Computed values

MACE-MPA-0 (machine-learned potential) gives rock-salt PuS a bulk elastic modulus of 80 GPa. In experiments on it, the bulk modulus is 119 GPa.

PBEsol gives Zr3Ti2N5 (space group Immm) a bulk elastic modulus of 275 GPa.

EAM (force field) predicts that Ta2PtAl3 (space group P6_3/mmc, #194) (remark: doubtful: it relaxed to a cell whose proportions differ from the given one's by over 8%) has a bulk elastic modulus of 134 GPa.

EAM (force field) gives Pd5Au7 (space group C2/m, #12) a bulk elastic modulus of 174 GPa.

PBEsol gives Hf2Zr2Ni3As8 (space group P-4m2) a bulk elastic modulus of 140 GPa.

HSE06 gives ordered Sr3Al0.5Ga0.5O (space group Fm-3m, #225) a bulk elastic modulus of 42 GPa.

PET-OMat-S (machine-learned potential) predicts that CrMn2Ni (space group Fm-3m) has a bulk elastic modulus of 137 GPa.

PET-OMAD-S (machine-learned potential) predicts that Nb5V3C3N5 (space group P3m1, #156) has a bulk elastic modulus of 293 GPa.

SevenNet-l3i5 (machine-learned potential) gives Hf6NO (space group R-3, #148) a bulk elastic modulus of 146 GPa.

r2SCAN predicts that CsKO (space group C2/m, #12) (remark: doubtful: it relaxed to a cell whose proportions differ from the given one's by over 8%) has a bulk elastic modulus of 8 GPa.

MACE-MPA-0 (machine-learned potential) gives Ta5Nb6Pd (space group Immm, #71) a bulk elastic modulus of 194 GPa.

SevenNet-l3i5 (machine-learned potential) gives Pd2AuZn (space group P4/mmm, #123) a bulk elastic modulus of 148 GPa.

r2SCAN predicts that Zr3Hf2TiPd6 (space group Cmmm, #65) has a bulk elastic modulus of 147 GPa.

MACE-MPA-0 (machine-learned potential) gives NbCr (space group Pm-3m, #221) a bulk elastic modulus of 240 GPa.

r2SCAN+D3(BJ) predicts that HfTiSnS6 (space group R3, #146) has a bulk elastic modulus of 37 GPa.

PBEsol gives Pd2PtSn2 (space group Cmc21) a bulk elastic modulus of 139 GPa.

rVV10 predicts that ordered ScSbSe0.5S2.5 (space group Pm, #6) has a bulk elastic modulus of 37 GPa.

PBEsol gives Hf2IrAl3 (space group P6_3/mmc, #194) a bulk elastic modulus of 162 GPa.

SevenNet-0 (machine-learned potential) gives K2BaCd2Te4 (space group C2/m, #12) a bulk elastic modulus of 12 GPa.

rVV10 predicts that Bi2Te3 (space group Cm, #8) has a bulk elastic modulus of 31 GPa. When Bi2Te3 (R-3m) is measured, the bulk modulus is 28.1 GPa (powder, equation-of-state fit below 3.2 GPa).

PBEsol gives CoPdGe2Si2 (space group R3m, #160) a bulk elastic modulus of 142 GPa.

PET-MAD-S 1.6 (machine-learned potential) predicts that ordered YSc1.5Ga0.5N3 (space group C2/m, #12) has a bulk elastic modulus of 167 GPa.

PET-MAD-S 1.6 (machine-learned potential) predicts that Fr2Pd3Te4 (space group Fmmm) has a bulk elastic modulus of 17 GPa.

SevenNet-0 (machine-learned potential) gives Ba2Cu2Cr2TeS5 (space group Pm) a bulk elastic modulus of 54 GPa.

r2SCAN gives Zr2TiCo3Cu6 (space group Fmmm, #69) a bulk elastic modulus of 169 GPa.

SevenNet-l3i5 (machine-learned potential) gives Sr3Ga3Si2SbO14 (space group P321, #150) a bulk elastic modulus of 98 GPa.

PET-OMAD-S (machine-learned potential) gives Pd3AuSn6 (space group R-3m, #166) a bulk elastic modulus of 89 GPa.

PBEsol gives Zr3RhCu2Al3 (space group P-62m) a bulk elastic modulus of 141 GPa.

PET-OMat-S (machine-learned potential) predicts that NbAu2 (space group Cmmm, #65) has a bulk elastic modulus of 182 GPa.

MACE-MPA-0 (machine-learned potential) predicts that BaSrLaO3 (space group C2/c) has a bulk elastic modulus of 64 GPa.

PBEsol predicts that LaSc3Co4Ge2Si2 (space group I4mm, #107) has a bulk elastic modulus of 91 GPa.

PET-OMat-S (machine-learned potential) predicts that YSc8 (space group I4/mmm, #139) has a bulk elastic modulus of 47 GPa.